DFT results

PtSe2, sheet, on the lattice of PtS2
functional: HSE06 hybrid DFT
E_vac − E_CBM: 4.12 eV

Pb₂TlTaO₆ (lead thallium tantalum oxide) [Fm-3m]
functional: HSE06 hybrid DFT
computed band gap Eg: 3.29 eV

MoS₃SeW [P3m1], -3.6% [0001] uniaxial strain, lateral dimensions fixed
functional: GFN1-xTB (tight binding)
computed band gap Eg: 1.02 eV

Pb₂S₃Se₃Sn₄ [Pm], uniaxially strained by -0.5% along [001]
functional: PET-OMat-S (machine-learned potential)
V/N: 27.2 Å3/atom

Sn₅Mg₃O₈ (tin magnesium oxide) [P4mm]
functional: rev-vdW-DF2
formation energy: -1.82 eV per atom

LiAuTa2O6 [R3]
functional: SevenNet-0+D3(BJ) (machine-learned potential)
remark: without LO-TO splitting
top zone-centre optical mode: 898 1/cm

MgPbSSe [R3m], -2.4% biaxial (11-20) strain at constant perpendicular cell length
functional: DFT-LDA
electron effective mass m*: 0.26 m_e

delafossite CuInO2 [R-3m], -1.6% biaxial strain in the (11-20) plane
functional: DFT (PBEsol)
computed direct gap Eg,dir: 0.806 eV

In2GaAs3 [Cc], +3% shear strain between [001] and [010]
functional: DFT (PBE)
E_strain: 2.294 meV atom⁻¹
τ: 0.926 GPa

chalcopyrite CuGaSe₂, uniaxially strained by +1% along [110]
functional: DFT (PBEsol)
mean lateral strain ε_lat: -0.302 %

O₄SiZn₂ phase II, uniaxially strained by +3.6% along [001]
functional: DFT (PBE)
E_strain: 3.621 meV atom⁻¹
uniaxial normal stress (compression negative): 2.672 GPa

Lu₂SSe₂ [P-6m2]
functional: MACE-MPA-0 (machine-learned potential)
formation energy: -1.67 eV per atom

Ge₂NbO₈Y [I-4], uniaxially strained by +2% along [100]
functional: DFT (PBEsol)
cell parameter along the c axis: 10.62 angstrom
D_calc: 5.942 g cm⁻³
mean NN distance: 1.846 angstrom
shortest O–X distance (X in the first shell): 1.777 angstrom
longest center-to-vertex distance in the O coordination polyhedron: 1.796 angstrom
mean lateral strain ε_lat: -0.641 %

CaFeO₆PbTa [F-43m], at a pressure of 6 GPa
functional: LAK
net magnetic moment μ: 0.22 Bohr magnetons per atom

ZrSn₃Se₈ (zirconium tin selenide) [P-3m1], +0.75% (0001) biaxial strain
functional: DFT-LDA
E_strain: 1.083 meV atom⁻¹
mean in-plane stress σ∥ (positive = tensile): 0.932 GPa

corundum V2O3 [R-3c], +3% shear strain between [0001] and [1-100]
functional: DFT (PBEsol)
remark: doubtful
density of states N(E) averaged over approximately EF ± 0.2 eV: 0.320 states/eV per atom
spin polarization around the Fermi energy: 20.06 %

ZrTiGe₂ (zirconium titanium germanide) [Pmmn], at a pressure of 6 GPa
functional: DFT (PBE)
density of states N(E) averaged over approximately EF ± 0.2 eV: 0.373 states/eV per atom

intermetallic Mg₂Cu₅ [I4/mmm], +3% (001) biaxial strain
functional: optB88-vdW
computed band gap Eg: 0.00 eV

GaS, sheet, +1.5% uniaxial strain in its plane, at right angles to a shortest lattice vector
functional: PET-OMAD-S (machine-learned potential)
lowest ω_opt(Γ) (< 0 if imaginary): 63.29 1/cm

In₃GaP₄ (indium gallium phosphide) [P3m1]
functional: HSE06@PBE
computed band gap Eg: 1.13 eV
measured: In0.75Ga0.25P (P63mc): band gap = 1.6 eV (nanostructure, 10 K, photoluminescence assigned to band-to-band emission)

Ru3PtIrSi5 [P4mm]
functional: DFT (PBE)
V/N: 13.3 Å3/atom

Hf₂O₈SiSn [Cmm2], -0.75% (010) biaxial strain
functional: DFT (PBE)
a: 6.566 angstrom
unit cell dimension b: 6.683 angstrom
cell parameter along the c axis: 6.173 angstrom
D_calc: 7.746 g cm⁻³
mean NN distance: 1.925 angstrom
shortest O–X distance (X in the first shell): 1.815 angstrom

VNbC₂ (vanadium niobium carbide) [P-6m2], -2% (0001) biaxial strain
functional: revPBE
V/N: 10.0 Å3/atom

GaSe, sheet, on the lattice of GaS
functional: HSE06@PBE
computed direct gap Eg,dir: 3.599 eV

intermetallic Ti₂Nb [P-3m1]
functional: PET-OMat-S (machine-learned potential)
formation energy: 0.10 eV per atom

TaNbMoP3 [Amm2]
functional: r2SCAN meta-GGA
longest center-to-vertex distance in the Nb coordination polyhedron: 2.533 angstrom

Se₃TeW₂ [Pmn2₁]
functional: optB88-vdW
remark: doubtful: it includes the strain energy of another functional's geometry
formation energy: -0.37 eV per atom

intermetallic CaPb₃ [Pm-3m]
functional: DFT-LDA
longitudinal sound velocity vl (polycrystalline): 2.741 km s⁻¹
polycrystalline transverse sound velocity: 1.436 km s⁻¹
Debye temperature from elastic constants: 159.0 K

In₆AlAs₇ (indium aluminum arsenide) [I-4m2]
functional: PBE+D3
remark: doubtful: it includes the strain energy of another functional's geometry
formation energy: -0.26 eV per atom

ZnCdSn₂O₆ (zinc cadmium tin oxide) [Cm]
functional: MACE-MPA-0+D3(BJ) (machine-learned potential)
formation energy: -1.64 eV per atom

AuGaO₂ (gold gallium oxide) [P4/mmm]
functional: vdW-DF2
Fermi-surface average of vF: 1.946 10⁵ m/s

FePtPdNi [Pmmm]
functional: DFT (PBEsol)
formation energy: -0.12 eV per atom